First-principles data

magnesium sulfide [R3m, No. 160]
functional: HSE06 hybrid DFT
theoretical direct band gap: 4.527 eV

BiInO3 [Pna21]
functional: PBEsol0
theoretical direct band gap: 4.921 eV

Cs<sub>2</sub>Na<sub>2</sub>OAt<sub>2</sub> [I4/mmm, No. 139]
functional: PBE0
theoretical direct band gap: 3.055 eV
Voigt–Reuss–Hill shear modulus: 4.46 GPa
VRH Young's modulus: 11.79 GPa
c<sub>11</sub>: 22.07 GPa
c<sub>12</sub>: 21.25 GPa
c<sub>13</sub>: 2.30 GPa

silver indium gallium telluride Ag<sub>2</sub>InGaTe<sub>4</sub> [I-42m, No. 121]
functional: HISS
theoretical direct band gap: 0.971 eV
orientationally averaged effective hole mass (harmonic average): 0.213 mₑ
experiment: AgGa0.5In0.5Te2 (alloy, I-42d): band gap = 1.14 eV (film, optical absorption)

ScGa2Al2N5 [R3m], -1% biaxial strain in the (0001) plane
functional: GW (G0W0 from HSE06)
theoretical direct band gap: 4.202 eV

beta-Ga2O3 [C2/m]
functional: DD-RSH-CAM
theoretical direct band gap: 5.960 eV
experiment: smallest direct gap = 4.9 eV (β, ARPES)

lithium thallium gallium selenide Li<sub>2</sub>TlGaSe<sub>4</sub> [I-4, No. 82]
functional: HSE06 hybrid DFT
theoretical direct band gap: 2.163 eV

LN-type zinc metatitanate, +1.6% [1-100] uniaxial strain, lateral dimensions fixed
functional: TASK
theoretical direct band gap: 3.712 eV
experiment: unstrained ZnTiO3 (R-3): band gap = 3.06 eV

Mo2SSeTe2 [P3m1]
functional: N12-SX
theoretical direct band gap: 0.427 eV

copper gallium diselenide [Pm, No. 6], under 0.5 GPa pressure
functional: r2SCAN0
theoretical direct band gap: 1.845 eV
experiment: CuGaSe2 (chalcopyrite, I-42d) at ambient pressure: band gap = 1.68 eV

InS [Pnnm], +1% biaxial strain in the (001) plane
functional: B1WC
theoretical direct band gap: 2.572 eV
experiment: unstrained InS (orthorhombic, Pnnm): smallest direct gap = 2.58 eV (single crystal, 10 K, optical absorption)

CsPbO<sub>6</sub>I [P312, No. 149], under 5 GPa pressure
functional: HSE06 hybrid DFT
theoretical direct band gap: 3.410 eV

aluminum vanadate [F-43m, No. 216], under 3 GPa pressure
functional: HSE06 hybrid DFT
theoretical direct band gap: 5.380 eV

silicon disulfide [P4<sub>2</sub>/nmc, No. 137]
functional: r2SCAN-L
theoretical direct band gap: 2.220 eV

chalcopyrite-type CuPN<sub>2</sub>, -3.6% [001] uniaxial strain, lateral dimensions fixed
functional: HISS
theoretical direct band gap: 4.353 eV

Sn<sub>2</sub>CN<sub>4</sub> [Aea2, No. 41]
functional: r2SCAN+D3(BJ)
theoretical direct band gap: 2.198 eV

Ba3Lu2O6 [I4/mmm]
functional: DFT (PBEsol)
theoretical direct band gap: 2.549 eV

magnesium zinc oxide Mg<sub>3</sub>ZnO<sub>4</sub> [Pmm2, No. 25], (001)-plane biaxial strain: +1.5%
functional: HSE06 hybrid DFT
theoretical direct band gap: 4.445 eV

tetragonal calcium tungstate
functional: HSE06 hybrid DFT
theoretical direct band gap: 5.709 eV

Al<sub>4</sub>AsSb<sub>3</sub> [P-4m2, No. 115], +2% [100] uniaxial strain, lateral dimensions fixed
functional: DFT-LDA
theoretical direct band gap: 0.804 eV

Zn<sub>4</sub>SeSPo<sub>2</sub> [I-4, No. 82], +3% [110] uniaxial strain, lateral dimensions fixed
functional: r2SCAN meta-GGA
theoretical direct band gap: 0.764 eV

Ba<sub>3</sub>Sr<sub>3</sub>As<sub>4</sub>P<sub>2</sub> [P-62m, No. 189]
functional: HSE06 hybrid DFT
theoretical direct band gap: 1.337 eV

sodium magnesium copper selenide NaMgCuSe<sub>2</sub> [P2/c, No. 13]
functional: r2SCAN+SOC
theoretical direct band gap: 2.612 eV

strontium chloride SrCl<sub>4</sub> [P-1, No. 2]
functional: HSE06 hybrid DFT
theoretical direct band gap: 4.064 eV

HZO [Cmmm, No. 65]
functional: mTASK
theoretical direct band gap: 5.254 eV

RbCd<sub>4</sub>P<sub>2</sub>As [P4/mmm, No. 123]
functional: HSE06 hybrid DFT
theoretical direct band gap: 0.903 eV

MgCdSSe [P3m1], at 2 GPa
functional: r2SCAN meta-GGA
theoretical direct band gap: 2.044 eV

c-zirconium(IV) nitride, (110)-plane biaxial strain: -0.5%
functional: HSE06 hybrid DFT
theoretical direct band gap: 1.536 eV
strain energy E<sub>s</sub>: 0.698 meV per atom
mean in-plane stress (negative in compression): -2.118 GPa
experiment: unstrained Zr3N4 (cubic Th3P4 type, I-43d): band gap = 1.6 eV (direct; spectroscopy combined with theory, soft X-ray spectroscopy)

TlGaAlP3 [P3m1]
functional: HSE06 hybrid DFT
theoretical direct band gap: 1.340 eV

silicon monotelluride [Cmc2<sub>1</sub>, No. 36], -3% (010) biaxial strain, out-of-plane dimension fixed
functional: HLE17
theoretical direct band gap: 0.678 eV

ZnAl2SeTe3 [P1]
functional: HISS+SOC
theoretical direct band gap: 2.644 eV

YScIn2N4 [R-3m]
functional: DD-RSH-CAM
theoretical direct band gap: 2.941 eV